## cubic AgYMg2 [No. 216]
HSE results
electronic DOS in a window of about ±0.2 eV centered on the Fermi energy: 0.520 states/eV per atom
average Fermi velocity: 5.135 10⁵ m/s
modulus of rigidity (Hill average): 25.14 GPa
Young's modulus (Voigt–Reuss–Hill average): 64.85 GPa
c11: 69.91 GPa
c12: 42.24 GPa

## rhombohedral Fe3CrZr2 [No. 166]
r2SCAN+rVV10 results
remark: not the ground state
electronic DOS in a window of about ±0.4 eV centered on the Fermi energy: 0.744 states/eV per atom
spin polarization near the Fermi level: 24.84 %
maximum site-projected spin moment: 2.274 μ_B

## LiCa2NSe [P4/mmm]
SCAN+rVV10 results
average volume per atom: 18 Å^3/atom

## hexagonal Sn2Cu2Co [No. 187]
r²SCAN results
ρ_calc: 8.767 g/cm³
average nearest-neighbor distance ⟨dNN⟩: 2.509 Å
a: 4.263 Å
c-axis length: 5.097 Å
average Co-site bond length (11 nearest neighbors): 2.647 Å

## trigonal PdRb2F6 [No. 164]
r2SCAN+D3(BJ) results
total (electronic + ionic) dielectric constant: 5

## cubic RhMo3 [No. 223]
WC results
electronic DOS in a window of about ±0.2 eV centered on the Fermi energy: 1.343 states/eV per atom

## hexagonal NiCaSi2 [No. 194]
r²SCAN results
room-temperature resistivity: 15 μΩ cm

## orthorhombic SeOF2 [No. 29], at 8 GPa
r2SCAN+D3(BJ) results
a: 5.103 Å
b: 6.899 Å
c-axis length: 5.645 Å
ρ_calc: 4.443 g/cm³
average nearest-neighbor distance ⟨dNN⟩: 1.686 Å
d_min(F–first shell): 1.724 Å
experiment: SeOF2 (Pca21): a = 5.65, b = 7.46, c = 6.24 Å (diffraction, on the paper's own axes)

## trigonal NiSe2 [No. 164], -1.2% isotropic strain within the (0001) plane
rVV10 results
average volume per atom: 19 Å^3/atom
experiment: unstrained NiSe2 (Pa-3): volume = 17.65 Å³/atom (diffraction)

## hexagonal PdZrGe [No. 186]
GGA-PBEsol results
lowest optical phonon frequency at Γ (imaginary shown as negative): 105.7 cm⁻¹
phonon-limited basal-plane resistivity at 300 K: 45.26 μΩ cm
e-ph resistivity at 300 K (I ∥ c): 90.46 μΩ cm
electron-phonon coupling constant λ: 0.308
electron mean free path (EMFP) at 300 K: 11.55 nm

## tetragonal Zn6CuHf [No. 123]
r²SCAN results
electronic DOS in a window of about ±0.2 eV centered on the Fermi energy: 0.266 states/eV per atom

## orthorhombic PbHf2SiO8 [No. 35]
GGA-PBEsol results
calculated energy band gap: 1.3 eV

## hexagonal Nb3C2As [No. 194]
GGA-PBEsol results
room-temperature resistivity: 56 μΩ cm

## monoclinic NiRhHg2Mg2 [No. 5]
HISS results
average volume per atom: 19 Å^3/atom

## AuAg4Sb [P2/m]
HSE03 results
calculated energy band gap: 0.0 eV

## cubic RuFe3Sc4 [No. 229]
MACE-MPA-0 (machine-learned potential) results
modulus of rigidity (Hill average): 43.22 GPa
Young's modulus (Voigt–Reuss–Hill average): 115.7 GPa
frequency of the highest optical mode at Γ in the computed cell: 207.9 cm⁻¹
energy relative to the composition-weighted average of ScFe and ScRu in their Pm-3m forms: 1.030 meV/atom
ν_VRH: 0.338
longitudinal wave velocity of the polycrystalline aggregate: 5.506 km s⁻¹